DFT results

PBEsol run on infinite-layer CuSrO₂, +2.25% uniaxial deformation along [100] finished: lowest zone-center optical phonon frequency (negative if imaginary) = 144.8 cm-1
LDA run on platinum silicide Pt₂Si (I4/mmm, No. 139) finished: lowest zone-center optical phonon frequency (negative if imaginary) = 44.61 cm-1
PBEsol run on AlIn₂BAs₄ (Amm2, No. 38) finished: lowest zone-center optical phonon frequency (negative if imaginary) = 41.35 cm-1
r²SCAN run on wurtzite AlP (P6₃mc, No. 186), under 1.5 GPa finished: lowest zone-center optical phonon frequency (negative if imaginary) = 109.4 cm-1, average lattice thermal conductivity at room temperature = 100.2 W m⁻¹ K⁻¹, lattice thermal conductivity perpendicular to the c axis at room temperature = 102.7 W m⁻¹ K⁻¹, lattice thermal conductivity in the c direction at room temperature = 95.19 W m⁻¹ K⁻¹, isotropic average of the lattice thermal conductivity tensor at room temperature in the absence of isotopic disorder = 100.2 W m⁻¹ K⁻¹; vs lab value: AlP (zincblende, F-43m) at ambient pressure: thermal conductivity 90 W/(m K) (298 K), thermal conductivity 0.9 W/(cm K)
r²SCAN run on chalcopyrite-type ZnGeP₂, +1% equibiaxial strain in (110) finished: lowest zone-center optical phonon frequency (negative if imaginary) = 102.1 cm-1, direction-averaged optical dielectric constant = 10.67, directionally averaged long-wavelength refractive index = 3.266; vs lab value: unstrained ZnGeP2 (chalcopyrite, I-42d): electronic permittivity 10.07, refractive index 3.09
PBEsol run on Pd₂Mg₃ intermetallic (P3̄m1, No. 164) finished: lowest zone-center optical phonon frequency (negative if imaginary) = 113.9 cm-1
MACE-MPA-0 (machine-learned potential) run on Sn₃TiS₅Se₃ (R3m, No. 160) finished: lowest zone-center optical phonon frequency (negative if imaginary) = 46.30 cm-1
PBEsol run on alpha-Ga₂O₃ (R3̄c, No. 167), -3.6% equibiaxial strain in (101̄0) finished: lowest zone-center optical phonon frequency (negative if imaginary) = 157.5 cm-1, direction-averaged optical dielectric constant = 4.346, directionally averaged long-wavelength refractive index = 2.085; vs lab value: Ga2O3 (R-3c): refractive index 2.01 (film, 269 nm, at 633 nm, spectroscopic ellipsometry); unstrained Ga2O3 (α, corundum, R-3c): electronic permittivity 3.69